Simulation summary

Crystal  Space group  System  Method  Remark  Result  observed
tetragonal Ga2AlP3  #119  (001) biaxial strain, ε = -2.4%  PBE  -  energy relative to the unstrained cell 10.67 meV/atom; mean in-plane stress, positive in tension -3.422 GPa  -
rhombohedral ZnPtF6  #148  +1% strain applied along the [11-20] axis  vdW-DF-cx  -  calculated smallest direct gap 2.104 eV  -
tetragonal HgBa2Ca2Zn3O8  #123  -  PBE  -  density of states within about 0.4 eV of the Fermi level 0.129 states/eV per atom  -
MgCd2Se3  Cmc21  -  PBEsol  -  calculated smallest direct gap 1.153 eV  -
SrTiO3  Amm2  at 1.5 GPa  PBEsol  -  lattice constant a 3.885 Å; lattice constant b 5.496 Å; lattice constant c 5.497 Å; density 5.192 g/cm³; mean distance to the nearest neighbour 2.087 Å; shortest distance from Sr to its first shell of neighbours 2.722 Å  SrTiO3 (Pm-3m) at ambient pressure: density = 5.13 g/cm³ (specific gravity)
HfTiSi2  Pmc21  -  optB88-vdW  -  calculated band gap 0.00 eV  -
In4PAs3  Pmm2  -  r2SCAN  doubtful: it includes the strain energy of another functional's geometry  formation energy -0.38 eV per atom  -
trigonal KAlSnO4  #159  -  r2SCAN  -  volume 17.4 Å³ per atom  -
tetragonal Mg2VAs2O9  #108  -  r2SCAN  -  largest spin moment on one atom 1.080 μB  -
rhombohedral CaMnO3 (calcium manganese oxide)  #148  -  r2SCAN  -  net magnetic moment 0.00 μB per atom  -
tetragonal Ba2ZrNbO6  #123  -  PBEsol  -  volume 14.2 Å³ per atom  -
rhombohedral PdNiSi4  #166  -  PBE  -  formation energy -0.21 eV per atom  -
trigonal SnSi2Ge3  #156  +0.5% strain applied along the [0001] axis  LDA  without LO-TO splitting  highest zone-center phonon frequency 392 cm⁻¹  -
Bi2Sb2Se3Te3  R3m  -1% biaxial strain in the (0001) plane  PBE+D3(BJ)  doubtful: the gap is so narrow that the bands may be inverted  hole mass (harmonic mean over directions) 0.166 m_e  -
Mo2SSe3  -  sheet, +3% uniaxial strain along a shortest lattice vector  PBEsol  -  transverse strain in the plane -0.700 %  -
monoclinic NbOI2 (niobium oxydiiodide)  #5  -  MACE-MPA-0+D3(BJ) (machine-learned potential)  without LO-TO splitting  highest zone-center phonon frequency 431 cm⁻¹  highest zone-centre phonon = 612 cm⁻¹ (Raman)
rock-salt YS  Fm-3m  -  PBEsol  -  lattice constant a 5.454 Å; density 4.954 g/cm³; mean distance to the nearest neighbour 2.727 Å  a = 5.466 Å (NaCl type), density = 4.92 g/cm³ (cubic)
trigonal MgZn4O5  #156  ordered, space group P3m1, 10% unlike pairs  mBJ  -  calculated band gap 2.71 eV  Mg0.2Zn0.8O (wurtzite, P63mc): band gap = 3.58 eV (film, 300 K, UV-Vis transmittance and reflectance)
PbTiO2Se  P4/mmm  on the lattice of PbTiO2S  PBEsol  doubtful  density of states within about 0.2 eV of the Fermi level 0.086 states/eV per atom  -
tetragonal HfZr3S8  #123  under 5 GPa  PET-OMat-S (machine-learned potential)  -  volume 19.6 Å³ per atom  -
monoclinic Li4CuCoO4  #10  (001) biaxial strain, ε = -0.5%  RPBE  -  net magnetic moment 0.12 μB per atom  -
rhombohedral In4AlP5  #160  -  GFN1-xTB (tight binding)  without LO-TO splitting  highest zone-center phonon frequency 371 cm⁻¹  -
ScBiSb2Se6  -  2D slab  PBEsol  doubtful  ionization potential 5.81 eV  -
orthorhombic NaSnS2  #74  -  SevenNet-l3i5 (machine-learned potential)  -  transverse speed of sound in a polycrystal 2.497 km/s; elastic Debye temperature 293.4 K  -
hexagonal La2FeP2Se  #187  -  MACE-MPA-0 (machine-learned potential)  -  lowest optical phonon at the zone centre (negative if imaginary) 28.74 cm⁻¹  -
rhombohedral La2CuSnO6  #148  -  PBE  -  density 6.930 g/cm³; mean distance to the nearest neighbour 2.144 Å; lattice constant a 5.799 Å; lattice constant c 13.73 Å; mean distance from the Cu site to its 6 nearest neighbours 2.105 Å  -
LiZnNiF6  P-31c  -  r2SCAN  -  net magnetic moment 0.00 μB per atom  -
hexagonal Ni2Ge (dinickel germanide)  #194  -  LDA  -  density of states within about 0.2 eV of the Fermi level 0.601 states/eV per atom  -
orthorhombic CrVO4 (chromium(III) vanadate)  #65  -3% strain applied along the [001] axis  PBEsol  -  net magnetic moment 0.49 μB per atom  -
rhombohedral Mg2TiSnO6  #146  -  rigid-ion Morse (force field)  -  bulk modulus 156 GPa  -
rhombohedral AlSc3O6  #146  +3% uniaxial deformation along [0001], cell otherwise fixed  BLYP  -  calculated band gap 4.26 eV  -
hexagonal VN (vanadium(III) nitride)  #194  fixed MoN cell  PBE  -  density of states within about 0.2 eV of the Fermi level 0.465 states/eV per atom; mean Fermi velocity 2.645 10⁵ m/s  -